Simulation summary

According to PBEsol, SrAgTeBr in #129 (in the unit cell of SrAgTeCl) has a hole mass (harmonic mean over directions) of 0.427 m_e, a shear modulus (Hill average) of 15.94 GPa, a Young's modulus (Hill average) of 43.19 GPa, an elastic constant C11 of 85.45 GPa and an elastic constant C12 of 43.80 GPa. According to WC, Nb2SiC in #194 ((0001) in-plane biaxial strain of +2%, no out-of-plane cell relaxation) has a density of states within about 0.2 eV of the Fermi level of 0.361 states/eV per atom. At the r2SCAN level, CaAuLi3 in #107 (remark: doubtful: two programs disagree under PBEsol) shows a volume of 22.7 Å³ per atom. At the PBEsol level, Pd3Co2In2 in #12 shows a mean distance from the Co site to its 12 nearest neighbours of 2.720 Å. According to r2SCANh, Na2HgSiSSe3 in #8 has a median energy of the optical transitions of 6.262 eV. According to PBEsol, AuPd2CoSn2 in #156 (remark: without LO-TO splitting) has a highest zone-center phonon of 207 cm⁻¹. At the r2SCAN+rVV10 level, C12H4I4O2S4 in #2 shows a volume of 16.6 Å³ per atom. Experiment gives C12H4I4O2S4 (P-1) a volume of 17.76 Å³/atom (300 K, diffraction). According to PBEsol+DMFT, Nb2CrFe3 in #194 (uniaxially strained by +1.2% along [0001]) has a calculated band gap of 0.00 eV. At the LDA level, chalcopyrite cadmium silicon phosphide (under biaxial strain of -1.5% in the (001) plane) shows a hole mass (harmonic mean over directions) of 0.272 m_e. Measurements on unstrained CdSiP2 (chalcopyrite, I-42d) find a hole mass of 0.7 m_e. According to r2SCAN+D3(BJ)-ATM+SOC, TaSbRh6 in #123 has a calculated band gap of 0.00 eV. At the r2SCAN level, nickel orthosilicate in #227 (uniaxially strained by -1.5% along [111]) shows an electron effective mass of 1.42 electron masses. According to r2SCAN, barium squarate in #141 (remark: doubtful) has an electron effective mass of 4.62 electron masses. At the PBEsol level, Na2Nb2Se3Te in #156 shows a bulk modulus of 63 GPa. According to r2SCAN, SnGe3Si10 in #160 (under biaxial strain of -1% in the (0001) plane) has a density of states within about 0.4 eV of the Fermi level of 0.087 states/eV per atom, an energy relative to the unstrained cell of 2.887 meV/atom and a mean in-plane stress, positive in tension of -2.050 GPa. At the r2SCAN+rVV10 level, Fe2Cr3O12 in P21/c (remark: not the ground state) shows a calculated band gap of 1.14 eV. At the HISS level, V3MnO8 in #8 shows a magnetic moment of 0.50 μB per atom. According to PBEsol, CsLiSe in Cmcm has a calculated band gap of 1.83 eV. At the r2SCAN level, Zr3ScS4 in #221 shows a formation energy of -1.73 eV per atom. At the HSE06 level, B8 barium oxide (4 GPa) (remark: doubtful: two programs disagree under PBEsol) shows a hole mass (harmonic mean over directions) of 1.017 m_e. At the LDA level, Ge3S2Te4 in P3m1 (at 3 GPa) shows a volume of 22.5 Å³ per atom. According to PBEsol, Rb2Ag2HfO4 in #21 has a calculated band gap of 0.61 eV. According to HSE06, Nb7Ti in #139 has a volume of 17.8 Å³ per atom. According to GLLB-SC, ordered Ge1.5Si1.5N4 in #146 (uniaxially strained by +1.5% along [0001]) (remark: doubtful) has a hole mass (harmonic mean over directions) of 1.506 m_e. At the PET-OMat-S (machine-learned potential) level, Ca2LaPt2PdSn3 in #38 shows a shear modulus (Hill average) of 33.39 GPa, a Young's modulus (Hill average) of 87.69 GPa, a Poisson's ratio (Hill average) of 0.313, a longitudinal speed of sound in a polycrystal of 3.794 km/s, a transverse speed of sound in a polycrystal of 1.980 km/s and an elastic Debye temperature of 231.2 K.